DFT results

## triclinic Br$_{3}$ClMoO (P1)
rev-vdW-DF2 results
ΔE$_{mix}$ vs. I4 MoOBr$_{4}$ and I4 MoOCl$_{4}$: 1.652 meV/atom

## tetragonal Nb$_{2}$Si$_{2}$W (P4/mbm), (100) face, 9.8 Å slab
HSE06 results
remark: doubtful: it includes the strain energy of another functional's geometry
surface formation energy: 2.62 J m-2

## LaRh2CoB (P4/mmm), neutral Rh vacancy, 30-atom cell, from the pure elements
HSE06 results
remark: doubtful: it includes the strain energy of another functional's geometry
formation energy E$_{f}$: 1.26 eV

## tetragonal Co$_{2}$Ga$_{2}$Sr (I4/mmm), (100) face, 6.2 Å slab
HSE06 results
remark: doubtful
spin polarization near the Fermi level: -2.70 %

## triclinic Al$_{8}$As$_{5}$Sb$_{3}$ (P1)
HSE06 results
theoretical maximum bandgap in the neighbourhood of the Fermi energy: 1.578 eV
theoretical highest occupied to lowest unoccupied eigenvalue gap: 1.578 eV

## hexagonal NbS (P$\bar{6}$m2), $\mathrm{Se_{S}}$, doped with 3.7% selenium
PBEsol results
density of electronic states g(E) within roughly 0.4 eV on either side of the Fermi level: 0.586 states/eV per atom

## trigonal Al$_{2}$AsIn$_{2}$P$_{3}$ (P3m1), neutral $\mathrm{V_{Al}}$ (next to 1 As and 3 P), 32-site supercell
SOGGA results
remark: doubtful: the moment doesn't fit the electron count, so bands are partly filled on this k-mesh
cell spin magnetic moment: 1.515 μB
maximum site-projected spin moment: 0.155 μB

## ceria (CeO$_{2}$) (Fm$\bar{3}$m), (311) face, 9.8 Å slab
r2SCAN results
VBM depth below vacuum: 5.48 eV
observed: CeO2 (Fm-3m): ionisation energy 7.7 eV (film, (111) face, photoelectron spectroscopy)

## cubic Al$_{4}$Co$_{8}$NbTi$_{3}$ (Pm$\bar{3}$m)
MACE-MPA-0 (machine-learned potential) results
transverse elastic wave velocity in the polycrystal: 3.619 km/s
elastic Debye temperature θ$_{D}$: 518.3 K

## rhombohedral Al$_{10}$MoNi (R$\bar{3}$), $\mathrm{Fe_{Ni}}$, 1 out of 4
PBEsol results
density of electronic states g(E) within roughly 0.4 eV on either side of the Fermi level: 0.489 states/eV per atom

## tetragonal Al$_{3}$Cu$_{2}$Rh (P4/mmm), $\mathrm{Si_{Al}}$ (next to 6 Al, 4 Cu and 4 Rh), 1 out of 12
vdW-DF-cx results
density of electronic states g(E) within roughly 0.4 eV on either side of the Fermi level: 0.333 states/eV per atom

## trigonal Mg$_{2}$Pd$_{3}$Sn (P$\bar{3}$m1), (11$\bar{2}$0) face, 11.3 Å slab
MS0 results
remark: doubtful: it includes the strain energy of another functional's geometry
surface formation energy: 1.12 J m-2

## tetragonal GeO$_{2}$Sn (P4/nmm), neutral $\mathrm{H_{i}}$, 32-site supercell
HSE06 results
theoretical maximum bandgap in the neighbourhood of the Fermi energy: 1.112 eV
theoretical highest occupied to lowest unoccupied eigenvalue gap: 0.000 eV

## cubic Al$_{16}$Ir$_{7}$Ti$_{6}$ (Fm$\bar{3}$m), $\mathrm{Cd_{Al}}$ (13-fold site), 1 out of 16
PET-MAD-S 1.6 (machine-learned potential) results
substitution energy E$_{sub}$: 1.71 eV

## trigonal Al$_{3}$Ga$_{5}$N$_{7}$P (P3m1), $\mathrm{Fe_{Ga}}$ (site 2 of 5), doped with 20% iron
PBEsol results
remark: doubtful: the moment doesn't fit the electron count, so bands are partly filled on this k-mesh
cell spin magnetic moment: 3.667 μB
maximum site-projected spin moment: 3.146 μB

## MgHgZn2Se4 (I-42m)
PBEsol results
theoretical electronic band gap: 0.89 eV

## hexagonal Ge$_{3}$RuSr (P6$_{3}$/mmc)
HSE06 results
remark: doubtful: the average over energy may be far from the value at the Fermi level itself, and can even change the other way
density of electronic states g(E) within roughly 0.4 eV on either side of the Fermi level: 0.235 states/eV per atom

## cubic AlO$_{6}$Sr$_{2}$Zr (Fm$\bar{3}$m), neutral $\mathrm{Sr_{Zr}}$, relative to the pure elements, supercell of 40 atoms
PBEsol results
formation energy E$_{f}$: 9.30 eV

## orthorhombic KMgSiTe$_{4}$Tl (I222), $\mathrm{Se_{Te}}$, 1 out of 16
vdW-DF-C09 results
remark: doubtful: it includes the strain energy of another functional's geometry
substitution energy E$_{sub}$: -0.55 eV

## U2RuC2 (I4/mmm), (001) surface, 18.5 Å film
PBEsol+SOC results
density of electronic states g(E) within roughly 0.2 eV on either side of the Fermi level: 1.838 states/eV per atom
maximum site-projected spin moment: 0.904 μB
largest magnitude of the atomic orbital moment μ$_{L}$: 1.005 μB

## tetragonal As$_{2}$CuGa$_{3}$Se$_{2}$ (P$\bar{4}$m2)
r2SCANh results
theoretical maximum bandgap in the neighbourhood of the Fermi energy: 0.932 eV
theoretical highest occupied to lowest unoccupied eigenvalue gap: 0.932 eV

## Au2GeSb (R-3m)
r2SCAN+rVV10 results
density of electronic states g(E) within roughly 0.4 eV on either side of the Fermi level: 0.426 states/eV per atom

## MgCdHg6Se8 (Amm2), neutral Se vacancy (next to 1 Cd and 3 Hg), 32-atom cell, from the pure elements
HSE06 results
remark: doubtful: it includes the strain energy of another functional's geometry
formation energy E$_{f}$: 1.76 eV

## orthorhombic MnNi$_{7}$Pd$_{3}$Pt (Pmm2)
PBEsol results
unit-cell edge length a: 3.667 Å
b-axis length: 3.681 Å
c-axis lattice parameter: 10.79 Å
theoretical density: 11.17 g cm⁻³
average nearest-neighbour interatomic distance: 2.544 Å
average distance from Mn to its 12 nearest neighbors: 2.605 Å